InGaS2 (R3m, rhombohedral), [0001] axis strained uniaxially by -1% | HSE06+D3(BJ) | mean atomic volume 23 Å³ per atom
chalcopyrite-type ZnSiP2, external pressure of 2.5 GPa | PBEsol (remark: without LO-TO splitting) | highest optical phonon frequency at Γ 499 cm^-1 [measured: ZnSiP2 (I-42d) at ambient pressure: highest zone-centre phonon = 494 cm⁻¹ (optical phonon spectroscopy)]
Cu2ScAlSe4 (I-42m), +1% biaxial strain in the (001) plane | r²SCAN | lowest zone-center optical phonon frequency (negative if imaginary) 57.03 cm^-1 | mean clamped-ion dielectric constant 7.543 | static refractive index n(0) averaged over directions 2.746
Ba2Al3GaTe8 (P-42m, tetragonal) | PBEsol (remark: doubtful) | mean clamped-ion dielectric constant 7.781 | static refractive index n(0) averaged over directions 2.789
MgSnO3 (Cmcm, orthorhombic) | TM | mean atomic volume 11 Å³ per atom
GaAlN2 (I-42d, tetragonal), (001) biaxial strain, ε = -2.25% | r²SCAN | (001) out-of-plane strain 2.288 %
KZrAsO5 (C2/c, monoclinic) | r²SCAN | lowest zone-center optical phonon frequency (negative if imaginary) 68.05 cm^-1 | mean clamped-ion dielectric constant 3.374 | static refractive index n(0) averaged over directions 1.837
Sc3InAlN5 (R3m, rhombohedral) | PBEsol | elastic constant C13 101.7 GPa | elastic constant C33 426.6 GPa | elastic constant C44 114.6 GPa | isotropic Poisson ratio (VRH) 0.245 | longitudinal wave speed c_L in a polycrystal 8.556 km/s | transverse sound velocity v_t of the polycrystalline aggregate 4.973 km/s